DFT results

Formula  Symmetry  Case  Method  Remark  Calculated E$_g$^dir [eV]  lab value
monoclinic Sn$_3$Ti$_2$S$_{10}$  C2/m  uniaxial strain ∥ [010]: +1.5%  rev-vdW-DF2  -  0.683  -
trigonal AlInN$_2$  P3m1  biaxially strained by +1% in the (0001) plane  HSE06@PBE  -  2.066  Al0.5In0.5N (alloy, wurtzite, P63mc): optical gap = 2.56 eV (film, sputtered on sapphire, degenerate n-type 10^20-10^21 cm-3, Burstein-Moss shifted)
CuPt-ordered Ga$_2$PAs  R3m  +1.5% (11$\bar{2}$0) biaxial strain, out-of-plane dimension fixed  HSE06@PBE  -  1.512  GaP0.5As0.5 (alloy, F-43m): smallest direct gap = 2.04 eV (polycrystal, 1e+17 carriers per cm³, 300 K, electroreflectance)
rutile tin(IV) oxide  P4$_2$/mnm  -  PBE0@PBE  -  3.692  band gap = 3.5 eV (approximate)
hexagonal ZnNaCO$_3$F  P$\bar{6}$m2  at a pressure of 2 GPa  vdW-DF-cx  -  2.126  -
cubic caesium germanium iodide  Pm$\bar{3}$m  -  GW (G₀W₀@PBE)  -  0.776  CsGeI3 (R3m): band gap = 1.63 eV
rhombohedral Ta$_2$Li$_{16}$P$_8$O  R$\bar{3}$  -  HSE06@PBE  -  2.610  -
quartz (silicon(IV) oxide)  P3$_1$21  uniaxial strain ∥ [0001]: +1%  GLLB-SC  -  10.02  unstrained SiO2 (P42/mnm): optical gap = 8.75 eV (single crystal, 290 K, optical absorption threshold)
KLaInTaO6  P4mm  -  PBEsol  -  2.349  -
Ge5Sn7  P3m1  -  HSEsol  doubtful: the step to a band edge, which was taken from another method's bands, may not hold here  0.384  -
trigonal ZnCdO$_2$  P3m1  -  HSE06  -  0.982  -
orthorhombic indium orthovanadate  Cmmm  -  HSEsol  -  1.990  -
wolframite-type scandium orthoniobate  P2/c  biaxially strained by +1% in the (001) plane  HSEsol  -  5.015  unstrained ScNbO4 (monoclinic wolframite-type, P2/c): band gap = 4.8 eV (powder, UV-vis diffuse reflectance)
monoclinic Ag$_3$LiI$_4$  C2/m  -  mBJ  -  2.505  -
B3 aluminum monophosphide  -  uniaxial strain ∥ [110]: +3.6%  r²SCAN  -  3.551  unstrained AlP (cubic, F-43m): smallest direct gap = 3.6 eV (4.2 K, at Γ point)
In2AlBN4  Cm  -  HSE06@PBE  -  1.799  -